{"formula": "SrSbO3", "sg": "C2/m", "xc": "DFT-PBEsol", "D_calc [g/cc]": 5.993, "mean distance to the closest neighbouring atom [Å]": 2.134, "a-axis lattice constant [Å]": 10.07, "b [Å]": 5.843, "lattice constant c [Å]": 5.909, "β angle of the conventional unit cell [degrees]": 124.9}
{"formula": "TaTe2", "sg": "Fmm2", "observed": "TaTe2 (C2/m): density = 9.4 g/cm³", "xc": "r2SCAN+D3(BJ)", "D_calc [g/cc]": 8.768, "mean distance to the closest neighbouring atom [Å]": 2.790, "a-axis lattice constant [Å]": 3.695, "b [Å]": 14.07, "lattice constant c [Å]": 6.356, "mean distance between the tellurium site and the 3 closest atoms [Å]": 2.792}
{"formula": "V2ZrS", "sg": "Cmcm", "xc": "DFT (r2SCAN)", "D_calc [g/cc]": 6.337, "mean distance to the closest neighbouring atom [Å]": 2.434, "a-axis lattice constant [Å]": 3.331, "b [Å]": 9.575, "lattice constant c [Å]": 7.398, "mean distance between the vanadium site and the 3 closest atoms [Å]": 2.381}
{"formula": "Ba4SrCdN2Bi2", "sg": "Cmmm", "xc": "DFT (r2SCAN)", "D_calc [g/cc]": 6.415, "mean distance to the closest neighbouring atom [Å]": 2.779, "a-axis lattice constant [Å]": 9.580, "b [Å]": 11.47, "lattice constant c [Å]": 5.634, "mean distance between the cadmium site and the 2 closest atoms [Å]": 2.146}
{"formula": "MgSn3C", "sg": "Pm-3m", "xc": "DFT (r2SCAN)", "D_calc [g/cc]": 5.944, "mean distance to the closest neighbouring atom [Å]": 2.591, "a-axis lattice constant [Å]": 4.786, "mean distance between the tin site and the 2 closest atoms [Å]": 2.393}
{"formula": "PdTa2Sb3", "sg": "P-4m2", "xc": "DFT (r2SCAN)", "D_calc [g/cc]": 11.32, "mean distance to the closest neighbouring atom [Å]": 2.830, "a-axis lattice constant [Å]": 3.833, "lattice constant c [Å]": 8.326, "mean distance between the tantalum site and the 9 closest atoms [Å]": 2.904}
{"formula": "In3ScS6", "sg": "R32", "case": "R32 chemical order, 38% hetero-pairs", "xc": "hybrid DFT (HSE06)", "D_calc [g/cc]": 4.413, "mean distance to the closest neighbouring atom [Å]": 2.557, "a-axis lattice constant [Å]": 6.554, "lattice constant c [Å]": 35.31}
{"formula": "CuO", "sg": "Cmce", "observed": "CuO (C2/c): density = 6.4 g/cm³ (293 to 298 K)", "xc": "rev-vdW-DF2", "D_calc [g/cc]": 6.430, "mean distance to the closest neighbouring atom [Å]": 1.980, "a-axis lattice constant [Å]": 3.920, "b [Å]": 5.296, "lattice constant c [Å]": 7.916, "mean distance between the copper site and the 4 closest atoms [Å]": 1.985}
{"formula": "SrNbNO2", "sg": "P4/mmm", "xc": "DFT (r2SCAN)", "D_calc [g/cc]": 5.686, "mean distance to the closest neighbouring atom [Å]": 2.187, "a-axis lattice constant [Å]": 4.032, "lattice constant c [Å]": 4.068, "shortest interatomic distance involving Nb [Å]": 2.016}
{"formula": "CrNbHf4N6", "sg": "Amm2", "xc": "DFT (r2SCAN)", "remark": "doubtful: two programs disagree under PBEsol", "D_calc [g/cc]": 11.59, "mean distance to the closest neighbouring atom [Å]": 2.179, "a-axis lattice constant [Å]": 5.421, "b [Å]": 9.207, "lattice constant c [Å]": 5.416, "mean distance between the chromium site and the 6 closest atoms [Å]": 2.283}
{"formula": "HgSe", "sg": "P63/mmc", "observed": "HgSe (sphalerite, F-43m): density = 8.25 g/cm³", "xc": "DFT-PBEsol", "D_calc [g/cc]": 8.268, "mean distance to the closest neighbouring atom [Å]": 2.632, "a-axis lattice constant [Å]": 4.559, "mean distance between the selenium site and the 3 closest atoms [Å]": 2.632}
{"formula": "Cr2VHf2N5", "sg": "R3m", "xc": "DFT-PBEsol", "remark": "doubtful", "D_calc [g/cc]": 10.03, "mean distance to the closest neighbouring atom [Å]": 2.103, "a-axis lattice constant [Å]": 3.102, "lattice constant c [Å]": 34.69, "mean distance between the hafnium site and the 6 closest atoms [Å]": 2.184}
{"formula": "AgSnBi", "sg": "Fddd", "xc": "DFT-PBEsol", "D_calc [g/cc]": 9.868, "mean distance to the closest neighbouring atom [Å]": 2.956, "a-axis lattice constant [Å]": 5.725, "b [Å]": 9.773, "lattice constant c [Å]": 20.96, "mean distance between the silver site and the 10 closest atoms [Å]": 3.012}
{"formula": "RuNaO3", "sg": "R-3c", "xc": "DFT (r2SCAN)", "remark": "not the ground state", "D_calc [g/cc]": 5.291, "mean distance to the closest neighbouring atom [Å]": 2.001, "a-axis lattice constant [Å]": 5.360, "lattice constant c [Å]": 13.02, "mean distance between the sodium site and the 3 closest atoms [Å]": 2.265}
{"formula": "half-Heusler SnPtMn", "sg": "F-43m", "observed": "a = 6.25 Å (cubic half-Heusler, 300 K, powder XRD)", "xc": "DFT-PBEsol", "D_calc [g/cc]": 10.70, "mean distance to the closest neighbouring atom [Å]": 2.649, "a-axis lattice constant [Å]": 6.118, "mean distance between the manganese site and the 4 closest atoms [Å]": 2.649}
{"formula": "Bi4Au4Ba", "sg": "I4/m", "xc": "DFT-PBEsol", "D_calc [g/cc]": 11.95, "mean distance to the closest neighbouring atom [Å]": 2.852, "a-axis lattice constant [Å]": 9.723, "lattice constant c [Å]": 5.177, "mean distance between the barium site and the 8 closest atoms [Å]": 3.329}
{"formula": "CdBe2S3", "sg": "Cc", "xc": "hybrid DFT (HSE06)", "D_calc [g/cc]": 3.617, "mean distance to the closest neighbouring atom [Å]": 2.167, "a-axis lattice constant [Å]": 6.322, "b [Å]": 11.08, "lattice constant c [Å]": 6.242, "β angle of the conventional unit cell [degrees]": 107.9}
{"formula": "CuV3Ti2", "sg": "R-3m", "xc": "DFT (r2SCAN)", "D_calc [g/cc]": 6.028, "mean distance to the closest neighbouring atom [Å]": 2.579, "a-axis lattice constant [Å]": 4.843, "lattice constant c [Å]": 12.70, "mean distance between the copper site and the 6 closest atoms [Å]": 2.536}
{"formula": "VBiF6", "sg": "Fm-3m", "xc": "DFT (r2SCAN)", "D_calc [g/cc]": 4.196, "mean distance to the closest neighbouring atom [Å]": 1.980, "a-axis lattice constant [Å]": 8.396, "mean distance between the bismuth site and the 6 closest atoms [Å]": 2.258}
{"formula": "Cs2RbAuF6", "sg": "Fm-3m", "xc": "DFT (r2SCAN)", "D_calc [g/cc]": 5.185, "mean distance to the closest neighbouring atom [Å]": 2.419, "a-axis lattice constant [Å]": 9.467, "mean distance between the gold site and the 6 closest atoms [Å]": 2.124}
{"formula": "ZnRuTi4", "sg": "P4/mmm", "xc": "DFT (r2SCAN)", "D_calc [g/cc]": 6.318, "mean distance to the closest neighbouring atom [Å]": 2.701, "a-axis lattice constant [Å]": 3.050, "lattice constant c [Å]": 10.11, "mean distance between the zinc site and the 8 closest atoms [Å]": 2.755}
{"formula": "Pb2Cd2SnSe5", "sg": "P-1", "case": "P-1 order with 50% unlike pairs", "xc": "DFT-PBEsol", "D_calc [g/cc]": 7.497, "mean distance to the closest neighbouring atom [Å]": 2.864, "a-axis lattice constant [Å]": 7.220, "b [Å]": 8.303, "lattice constant c [Å]": 9.334}
{"formula": "Sn4TeS7", "sg": "R3m", "xc": "r2SCAN+rVV10", "D_calc [g/cc]": 4.824, "mean distance to the closest neighbouring atom [Å]": 2.633, "a-axis lattice constant [Å]": 7.287, "lattice constant c [Å]": 18.57, "mean distance between the tin site and the 6 closest atoms [Å]": 2.668}
{"formula": "GaSeO", "sg": "P1", "xc": "DFT-PBEsol", "D_calc [g/cc]": 5.482, "mean distance to the closest neighbouring atom [Å]": 2.080, "mean first-shell distance at the O site [Å]": 1.916}
{"formula": "Pb2Si11C", "sg": "Imm2", "xc": "DFT (r2SCAN)", "D_calc [g/cc]": 4.214, "mean distance to the closest neighbouring atom [Å]": 2.330, "a-axis lattice constant [Å]": 3.812, "b [Å]": 3.871, "lattice constant c [Å]": 39.27, "mean distance between the lead site and the 4 closest atoms [Å]": 2.602}
{"formula": "CdZnMg2O4", "sg": "C2/m", "xc": "DFT (r2SCAN)", "D_calc [g/cc]": 5.792, "mean distance to the closest neighbouring atom [Å]": 2.114, "a-axis lattice constant [Å]": 10.26, "b [Å]": 3.071, "lattice constant c [Å]": 5.363, "β angle of the conventional unit cell [degrees]": 99.83}
{"formula": "MoTiVS6", "sg": "P3m1", "xc": "r2SCAN+D3(BJ)", "D_calc [g/cc]": 3.960, "mean distance to the closest neighbouring atom [Å]": 2.393, "a-axis lattice constant [Å]": 3.222, "lattice constant c [Å]": 18.06, "mean distance between the vanadium site and the 6 closest atoms [Å]": 2.368}
{"formula": "CoRu3WTi3", "sg": "P4mm", "xc": "DFT-PBEsol", "D_calc [g/cc]": 10.32, "mean distance to the closest neighbouring atom [Å]": 2.601, "a-axis lattice constant [Å]": 3.012, "lattice constant c [Å]": 12.23, "mean distance between the tungsten site and the 14 closest atoms [Å]": 2.816}
{"formula": "Ga3AlZn4Ca2", "sg": "C222", "xc": "DFT-PBEsol", "D_calc [g/cc]": 5.200, "mean distance to the closest neighbouring atom [Å]": 2.622, "b [Å]": 11.19, "mean distance between the gallium site and the 8 closest atoms [Å]": 2.723}
{"formula": "Au3PdKC6N6", "sg": "P312", "xc": "DFT (r2SCAN)", "D_calc [g/cc]": 4.728, "mean distance to the closest neighbouring atom [Å]": 1.469, "a-axis lattice constant [Å]": 6.706, "mean distance between the palladium site and the 6 closest atoms [Å]": 2.187}
{"formula": "AgTa", "sg": "Pm-3m", "xc": "DFT (r2SCAN)", "D_calc [g/cc]": 13.61, "mean distance to the closest neighbouring atom [Å]": 2.839, "a-axis lattice constant [Å]": 3.279, "mean distance between the silver site and the 8 closest atoms [Å]": 2.839}
{"formula": "W8Al", "sg": "Immm", "xc": "DFT (r2SCAN)", "D_calc [g/cc]": 17.46, "mean distance to the closest neighbouring atom [Å]": 2.707, "a-axis lattice constant [Å]": 3.151, "b [Å]": 9.506, "lattice constant c [Å]": 9.507, "mean distance between the tungsten site and the 14 closest atoms [Å]": 2.920}